Comparing methods with experiment: net moment

### GdCo3B2 (P6/mmm)
| source | value | notes |
|---|---|---|
| WC | 1.156 μB/atom | calculated |
| LDA (VWN) | 1.157 μB/atom | calculated |
| DFT-HSE06 | 1.357 μB/atom | calculated |
| HISS | 1.371 μB/atom | calculated |
| LDA+U | 1.168 μB/atom | calculated |
| DFT-PBE | 1.155 μB/atom | calculated |
| DFT-r2SCAN | 1.167 μB/atom | calculated |
| DFT-PBEsol | 1.157 μB/atom | calculated |
| experiment | 1.09 μB/atom | extrapolated to 0 K and infinite field, at 4.2 K, by magnetometry, on a polycrystal |
| experiment | 1.07 μB | saturation moment per atom |

### YbNi3 (R-3m)
| source | value | notes |
|---|---|---|
| DFT-r2SCAN | 0.335 μB/atom | calculated |
| experiment | 0.5 μB | saturation moment per atom |

### Cs2AgF4 (Cmce)
| source | value | notes |
|---|---|---|
| r2SCAN+D4 | 0.143 μB/atom | calculated |
| r2SCAN+D3 | 0.143 μB/atom | calculated |
| DFT-PBE | 0.143 μB/atom | calculated |
| DFT-HSE06 | 0.143 μB/atom | calculated |
| MS2 | 0.143 μB/atom | calculated |
| PBE0 | 0.143 μB/atom | calculated |
| DFT-r2SCAN | 0.143 μB/atom | calculated |
| HSE06+D3 | 0.143 μB/atom | calculated |
| experiment | 0.1286 μB | saturation moment per atom, saturation magnetization |
| experiment | 0.1143 μB | saturation moment per atom, K2NiF4-type layered perovskite, powder, 5 K, field-magnetization scan |

### C15 TmAl2
| source | value | notes |
|---|---|---|
| DFT-PBEsol | 0.426 μB/atom | calculated |
| rSCAN | 0.513 μB/atom | calculated |
| experiment | 2.137 μB | saturation moment per atom, 2 K, SQUID magnetometry |
| experiment | 1.57 μB | saturation moment per atom, MgCu2 type (C15), 0 K |
| experiment | 1.56 μB | saturation moment per atom, C15 |
| experiment | 1.6 μB | saturation moment per atom, cubic, low temperature, magnetization |

### C15 GdNi2
| source | value | notes |
|---|---|---|
| MS-B86bl | 0 μB/atom | calculated |
| DFT-PBEsol | 0 μB/atom | calculated |
| PBEsol+U | 0 μB/atom | calculated |
| DFT-PBE | 0 μB/atom | calculated |
| DFT (LDA) | 0 μB/atom | calculated |
| WC | 0 μB/atom | calculated |
| DFT-r2SCAN | 2.353 μB/atom | calculated |
| experiment | 2.37 μB | saturation moment per atom, cubic Laves, 4.2 K |
| experiment | 2.307 μB | saturation moment per atom, magnetization |

### Fe5B2P (I4/mcm)
| source | value | notes |
|---|---|---|
| LAK | 1.432 μB/atom | calculated |
| DFT (LDA) | 0.828 μB/atom | calculated |
| DFT-PBEsol | 0.96 μB/atom | calculated |
| rev-vdW-DF2 | 0.932 μB/atom | calculated |
| DFT-PBE | 1.062 μB/atom | calculated |
| DFT-r2SCAN | 1.389 μB/atom | calculated |
| experiment | 1 μB | saturation moment per atom, tetragonal Cr5B3 type, ceramic, 5 K, SQUID magnetometry |
| experiment | 1.075 μB | saturation moment per atom, tetragonal Cr5B3-type, single crystal, magnetisation |
| experiment | 1.08 μB | saturation moment per atom, tetragonal, extrapolated to 0 K |
| experiment | 1.07 μB/atom | with about 12% of the phosphorus replaced by boron, at 2 K, by magnetometry, on a single crystal |

### MnAlGe (P4/nmm)
| source | value | notes |
|---|---|---|
| DFT-PBE | 0 μB/atom | calculated |
| experiment | 0.567 μB | saturation moment per atom, Cu2Sb type, spontaneous moment |

### Ho (P63/mmc)
| source | value | notes |
|---|---|---|
| DFT-PBEsol | 3.357 μB/atom | calculated |
| DFT-PBE | 3.665 μB/atom | calculated |
| MS2 | 3.814 μB/atom | calculated |
| experiment | 10.34 μB | saturation moment per atom, hcp, 0 K |
| experiment | 10.3 μB | saturation moment per atom, observed saturation moment |

### ThCr2Si2-type TlCo2S2 (I4/mmm)
| source | value | notes |
|---|---|---|
| DFT-r2SCAN | 0 μB/atom | calculated |
| DFT-PBE | 0.353 μB/atom | calculated |
| DFT-PBEsol | 0.368 μB/atom | calculated |
| vdW-DF-cx | 0.327 μB/atom | calculated |
| experiment | 0.328 μB/atom | from the saturation magnetisation |

### FeB (Pnma)
| source | value | notes |
|---|---|---|
| DFT-PBEsol | 0.555 μB/atom | calculated |
| LDA (VWN) | 0.538 μB/atom | calculated |
| DFT-r2SCAN | 0.893 μB/atom | calculated |
| TM | 0.597 μB/atom | calculated |
| OFR2 | 0.582 μB/atom | calculated |
| RPBE | 0.57 μB/atom | calculated |
| DFT-PBE | 0.562 μB/atom | calculated |
| DFT (LDA) | 0.53 μB/atom | calculated |
| experiment | 0.56 μB | saturation moment per atom, extrapolated to 0 K |
| experiment | 0.55 μB | saturation moment per atom, beta-FeB type, 4 K, magnetometry |

### GdMn2Si2 (I4/mmm)
| source | value | notes |
|---|---|---|
| SOGGA | 2.075 μB/atom | calculated |
| DFT-HSE06 | 2.797 μB/atom | calculated |
| PBEsol+SOC | 2.055 μB/atom | calculated |
| HSE03 | 2.789 μB/atom | calculated |
| mBEEF | 2.274 μB/atom | calculated |
| optPBE-vdW | 2.058 μB/atom | calculated |
| DFT-PBEsol | 2.068 μB/atom | calculated |
| DFT-r2SCAN | 2.348 μB/atom | calculated |
| experiment | 0.9 μB | saturation moment per atom, tetragonal ThCr2Si2-type, 5 K, vibrating sample magnetometry |
| experiment | 0.874 μB | saturation moment per atom, ThCr2Si2 type, powder, 4.2 K, at 20 kOe, Faraday method |

### tetragonal Sr2FeMoO6 (I4/m)
| source | value | notes |
|---|---|---|
| DFT (LDA) | 0.4 μB/atom | calculated |
| r2SCAN+U | 0.4 μB/atom | calculated |
| DFT-PBE | 0.4 μB/atom | calculated |
| DFT-PBEsol | 0.4 μB/atom | calculated |
| mBEEF | 0.4 μB/atom | calculated |
| PBEsol+SOC | 0.4 μB/atom | calculated |
| DFT-r2SCAN | 0.4 μB/atom | calculated |
| DFT-HSE06 | 0.4 μB/atom | calculated |
| experiment | 0.36 μB | saturation moment per atom, low temperature |
| experiment | 0.38 μB | saturation moment per atom, B-site ordered tetragonal double perovskite, ceramic, 5 K, SQUID magnetometry |
| experiment | 0.35 μB | saturation moment per atom, double perovskite, bulk, reduced by Fe/Mo anti-site disorder |

### EuIn2As2 (P63/mmc)
| source | value | notes |
|---|---|---|
| DFT-HSE06 | 1.4 μB/atom | calculated |
| DFT-r2SCAN | 1.399 μB/atom | calculated |
| PBE0 | 1.4 μB/atom | calculated |
| HSEsol | 1.4 μB/atom | calculated |
| revPBE | 1.396 μB/atom | calculated |
| DFT (LDA) | 1.4 μB/atom | calculated |
| LAK | 1.4 μB/atom | calculated |
| DFT-PBEsol | 1.399 μB/atom | calculated |
| experiment | 1.38 μB | saturation moment per atom, single crystal, in a saturating field, 2 K, magnetization isotherm |
| experiment | 1.4 μB | saturation moment per atom, hexagonal, single crystal, in a saturating field, 5 K, SQUID magnetisation |

### magnetoplumbite (PbFe12O19)
| source | value | notes |
|---|---|---|
| PBE0 | 0.625 μB/atom | calculated |
| DFT-r2SCAN | 0.625 μB/atom | calculated |
| DFT (LDA) | 0.05 μB/atom | calculated |
| B3LYP | 0.625 μB/atom | calculated |
| DFT-PBE | 0.624 μB/atom | calculated |
| DFT-HSE06 | 0.625 μB/atom | calculated |
| DFT-PBEsol | 0.562 μB/atom | calculated |
| r2SCAN+rVV10 | 0.625 μB/atom | calculated |
| experiment | 0.613 μB | saturation moment per atom, hexaferrite |
| experiment | 0.625 μB | saturation moment per atom, magnetoplumbite |

### Mn2VGa (Fm-3m)
| source | value | notes |
|---|---|---|
| DFT-r2SCAN | 1.11 μB/atom | calculated |
| DFT-PBEsol | 0.485 μB/atom | calculated |
| DFT-PBE | 0.492 μB/atom | calculated |
| experiment | 0.47 μB | saturation moment per atom, polycrystal, 5 K, magnetometry |
| experiment | 0.45 μB | saturation moment per atom, polycrystal, 5 K, SQUID VSM magnetisation |
| experiment | 0.415 μB | saturation moment per atom, L2_1 |

### L21 Fe2CoSi
| source | value | notes |
|---|---|---|
| DFT-r2SCAN | 1.63 μB/atom | calculated |
| experiment | 1.3 μB | saturation moment per atom, polycrystal, 1.8 K, SQUID saturation magnetization |